First-principles data

| compound | space group | case | functional | volume [Å³ per atom] | experiment |
|---|---|---|---|---|---|
| WGeSi | I4mm, No. 107 | - | MACE-MPA-0 (machine-learned potential) | 14 | - |
| ordered SnSe0.5Te0.5 | P4/nmm, No. 129 | - | r²SCAN | 30 | - |
| 3R-MoS2 | R3m | +1.5% uniaxial strain along [11-20] | SevenNet-0+D3(BJ) (machine-learned potential) | 17 | unstrained MoS2 (R3m): volume = 17.61 Å³/atom (diffraction) |
| Pt4Cd | R-3m, No. 166 | - | r2SCAN+D3(BJ)-ATM | 16 | - |
| TiW2Ru | Immm, No. 71 | - | PET-MAD-S 1.6 (machine-learned potential) | 15 | - |
| barium hexafluorostannate (BaSnF6) | R-3m, No. 166 | -2% strain applied along the [11-20] axis | SevenNet-0 (machine-learned potential) | 16 | - |
| RbAgZrF6 | P312 | - | PET-MAD-S 1.6 (machine-learned potential) | 20 | - |
| La2O2Te | I4/mmm | +0.75% uniaxial strain along [110] | r²SCAN | 22 | unstrained La2O2Te (I4/mmm): volume = 22.26 Å³/atom (diffraction) |
| Ga3N2As | P3m1, No. 156 | - | HSE | 15 | - |
| Sr5MgO6 | C2/m, No. 12 | - | GGA-PBEsol | 16 | - |
| InAl2Ga2PAs4 | Cm, No. 8 | - | PET-OMAD-S (machine-learned potential) | 23 | - |
| Ca3PF3 | P21/m | - | HSE | 21 | - |
| YHfNO2 | I212121 | - | GGA-PBEsol | 13 | - |
| L12 NbIr3 | - | - | AM05 | 15 | volume = 14.75 Å³/atom (diffraction) |
| La3FeIn | P4mm, No. 99 | - | r²SCAN | 29 | - |
| B33 NiTi | - | (001) biaxial strain, ε = -1% | r²SCAN | 13 | unstrained NiTi (P21/m): volume = 13.69 Å³/atom (diffraction) |
| iron thiochromite (FeCr2S4) | C2/m, No. 12 | pressure: 3 GPa | r2SCAN+rVV10 | 13 | FeCr2S4 (Fd-3m) at ambient pressure: volume = 17.85 Å³/atom (diffraction) |
| 1T-platinum(IV) selenide | P-3m1, No. 164 | - | r2SCAN+rVV10+SOC | 21 | volume = 20.18 Å³/atom (diffraction) |
| La2Co4Bi3As | Amm2, No. 38 | - | r²SCAN | 22 | - |
| Ga2AlInAs3Sb | Cm, No. 8 | (100) biaxial strain, ε = -1% | vdW-DF2 | 28 | - |
| GaO | Imm2 | - | GFN1-xTB (tight binding) | 17 | - |
| chalcopyrite copper gallium ditelluride | I-42d, No. 122 | -3% strain applied along the [110] axis | PBEsol+D3(BJ) | 26 | - |
| MgPd5 | Cmmm, No. 65 | - | HISS | 15 | - |
| Hf2Zr2O | P-3m1, No. 164 | - | HSE12s | 19 | - |